Calculated properties

DFT (PBEsol) gives cadmium lead sulfide (CdPbS2) in P-4m2 a calculated density of 5.403 g/cc, an average nearest-neighbour interatomic distance of 2.616 Å, a lattice parameter along the a axis of 4.315 Å, a length of lattice vector c of 6.334 Å and an avg. NN distance at the Pb site (4 neighbors) of 2.816 Å.

When TaAl3 (I4/mmm) is measured, the density is 7.02 g/cm³ (298 K). DFT (PBEsol) predicts that tantalum trialuminide in P4/mmm has a calculated density of 6.630 g/cc, an average nearest-neighbour interatomic distance of 2.781 Å, a lattice parameter along the a axis of 2.781 Å, a length of lattice vector c of 8.480 Å and an avg. NN distance at the Al site (8 neighbors) of 2.832 Å.

When MgAgAs (F-43m) is measured, a = 6.25 Å (AgAsMg type). DFT (PBEsol) gives magnesium silver arsenide (MgAgAs) in F-43m a calculated density of 5.779 g/cc, an average nearest-neighbour interatomic distance of 2.684 Å, a lattice parameter along the a axis of 6.197 Å and an avg. NN distance at the As site (4 neighbors) of 2.684 Å.

Experimentally, unstrained Li2Se (Fm-3m) has a density of 2.91 g/cm³. DFT (PBEsol) predicts that antifluorite lithium selenide (ε_biax = +1.5% in the (001) plane) has a calculated density of 2.869 g/cc, an average nearest-neighbour interatomic distance of 2.594 Å, a d_min(Se–first shell) of 2.594 Å, a largest Se–ligand distance in the first coordination shell of 2.594 Å and a strain perpendicular to the (001) plane of -0.790 %.

Experimentally, CdSe (wurtzite, P63mc) has a density of 5.63 g/cm³. DFT (r2SCAN) predicts that CdSe in P63/mmc has a calculated density of 6.806 g/cc, an average nearest-neighbour interatomic distance of 2.858 Å, a lattice parameter along the a axis of 4.022 Å, a length of lattice vector c of 6.667 Å and a shortest interatomic distance involving Cd of 2.858 Å.

DFT (PBEsol) predicts that Re3Os intermetallic in Pm-3n has a calculated density of 21.28 g/cc, an average nearest-neighbour interatomic distance of 2.517 Å, a lattice parameter along the a axis of 4.889 Å and an avg. NN distance at the Re site (14 neighbors) of 2.841 Å.

Measurements on ZrC (Fm-3m) find a density of 6.56 g/cm³ (cubic, theoretical) and a = 4.685 Å. DFT (PBEsol) predicts that rock-salt zirconium carbide has a calculated density of 6.737 g/cc, an average nearest-neighbour interatomic distance of 2.334 Å, a lattice parameter along the a axis of 4.669 Å and an avg. NN distance at the Zr site (6 neighbors) of 2.334 Å.

DFT (PBEsol) predicts that Heusler ScPd2Al in Fm-3m has a calculated density of 7.542 g/cc, an average nearest-neighbour interatomic distance of 2.731 Å, a lattice parameter along the a axis of 6.306 Å and an avg. NN distance at the Pd site (8 neighbors) of 2.731 Å.

Measurements on NbH2 (Fm-3m) find a = 4.55 Å (CaF2 type). DFT (PBEsol) gives fluorite-type NbH2 in Fm-3m a calculated density of 6.836 g/cc, an average nearest-neighbour interatomic distance of 1.956 Å, a lattice parameter along the a axis of 4.518 Å and an avg. NN distance at the Nb site (8 neighbors) of 1.956 Å.

As measured, CaNi2P2 (I4/mmm) has a = 3.916, c = 9.363 Å. DFT (PBEsol) predicts that calcium nickel phosphide (CaNi2P2) in I4/mmm has a calculated density of 5.266 g/cc, an average nearest-neighbour interatomic distance of 2.399 Å, a lattice parameter along the a axis of 3.866 Å, a length of lattice vector c of 9.259 Å and an avg. NN distance at the P site (5 neighbors) of 2.265 Å.

When KAlGe (P4/nmm) is measured, a = 4.298, c = 8.271 Å (anti-PbFCl type, tetragonal, single crystal, 296 K, single-crystal synchrotron XRD). DFT (r2SCAN) predicts that potassium aluminum germanide (KAlGe) in P4/nmm has a calculated density of 3.021 g/cc, an average nearest-neighbour interatomic distance of 2.862 Å, a lattice parameter along the a axis of 4.289 Å, a length of lattice vector c of 8.291 Å and an avg. NN distance at the K site (13 neighbors) of 3.641 Å.

In experiments on unstrained AlP (zincblende, F-43m), the density is 2.42 g/cm³ (298 K). DFT (PBEsol) predicts that zinc-blende aluminum phosphide in F-43m (ε_biax = +2% in the (001) plane) has a calculated density of 2.313 g/cc, an average nearest-neighbour interatomic distance of 2.383 Å, a d_min(Al–first shell) of 2.383 Å, a largest Al–ligand distance in the first coordination shell of 2.383 Å and a strain perpendicular to the (001) plane of -2.119 %.

In experiments on unstrained BAs (zincblende, F-43m), the density is 5.22 g/cm³ (300 K). DFT (PBEsol) predicts that c-boron arsenide (ε_biax = +3% in the (001) plane) has a calculated density of 4.992 g/cc, an average nearest-neighbour interatomic distance of 2.101 Å, a d_min(B–first shell) of 2.101 Å, a largest B–ligand distance in the first coordination shell of 2.101 Å and a strain perpendicular to the (001) plane of -1.592 %.

DFT (PBEsol) predicts that Hf2CO in P-3m1 has a calculated density of 13.38 g/cc, an average nearest-neighbour interatomic distance of 2.260 Å, a lattice parameter along the a axis of 3.158 Å, a length of lattice vector c of 5.533 Å and an avg. NN distance at the O site (6 neighbors) of 2.350 Å.

As measured, NaNCS (Pnma) has a density of 1.7 g/cm³. DFT (r2SCAN) gives NaNCS in R3m a calculated density of 1.738 g/cc, an average nearest-neighbour interatomic distance of 1.633 Å, a lattice parameter along the a axis of 4.022 Å, a length of lattice vector c of 16.59 Å and an average S-site bond length (first coordination sphere) of 1.610 Å.

DFT (PBEsol) gives Y2SeS in P4/mmm a calculated density of 5.530 g/cc, an average nearest-neighbour interatomic distance of 2.788 Å, a mean bond length at the S site for 6-fold coordination of 2.789 Å and a mean bond length at the Se site for 6-fold coordination of 2.789 Å.

DFT (PBEsol) predicts that strontium lithium phosphide (SrLiP) in P63/mmc has a calculated density of 3.222 g/cc, an average nearest-neighbour interatomic distance of 2.737 Å, a lattice parameter along the a axis of 4.345 Å, a length of lattice vector c of 7.915 Å and an avg. NN distance at the Li site (3 neighbors) of 2.509 Å.

DFT (PBEsol) gives WGeTi in I4mm a calculated density of 11.10 g/cc, an average nearest-neighbour interatomic distance of 2.706 Å, a lattice parameter along the a axis of 3.296 Å, a length of lattice vector c of 8.383 Å and an avg. NN distance at the Ti site (10 neighbors) of 2.736 Å.

DFT (PBEsol) predicts that calcium lead telluride (CaPb3Te4) in Pm-3m has a calculated density of 7.360 g/cc, an average nearest-neighbour interatomic distance of 3.209 Å, a lattice parameter along the a axis of 6.419 Å, a mean bond length at the Ca site for 6-fold coordination of 3.209 Å and a mean bond length at the Pb site for 6-fold coordination of 3.209 Å.

DFT (PBEsol) gives lithium magnesium palladium antimonide (LiMgPdSb) in F-43m a calculated density of 6.358 g/cc, an average nearest-neighbour interatomic distance of 2.802 Å, a lattice parameter along the a axis of 6.471 Å and an avg. NN distance at the Sb site (8 neighbors) of 2.802 Å.

Experimentally, Hf2Ge (I4/mcm) has a = 6.596, c = 5.291 Å (polycrystal, X-ray powder diffraction). DFT (PBEsol) gives hafnium germanide (Hf2Ge) in I4/mcm a calculated density of 12.70 g/cc, an average nearest-neighbour interatomic distance of 2.741 Å, a lattice parameter along the a axis of 6.549 Å, a length of lattice vector c of 5.241 Å and an avg. NN distance at the Ge site (10 neighbors) of 2.765 Å.

DFT (r2SCAN) gives PbHCl in P4/nmm a calculated density of 6.989 g/cc, an average nearest-neighbour interatomic distance of 2.633 Å, a lattice parameter along the a axis of 4.038 Å, a length of lattice vector c of 7.099 Å and an avg. NN distance at the H site (4 neighbors) of 2.416 Å.

DFT (PBEsol) gives ScAl2In intermetallic in P4/mmm a calculated density of 4.794 g/cc, an average nearest-neighbour interatomic distance of 2.964 Å, a mean bond length at the Al site for 12-fold coordination of 2.969 Å and a mean bond length at the In site for 12-fold coordination of 2.969 Å.

When ZnCO3 (R-3c) is measured, the density is 4.434 g/cm³ (smithsonite, from X-ray cell) and a = 4.653, c = 15.025 Å (diffraction). DFT (PBEsol) predicts that smithsonite (zinc carbonate) has a calculated density of 4.455 g/cc, an average nearest-neighbour interatomic distance of 1.456 Å, a lattice parameter along the a axis of 4.665 Å, a length of lattice vector c of 14.88 Å and an avg. NN distance at the Zn site (6 neighbors) of 2.105 Å.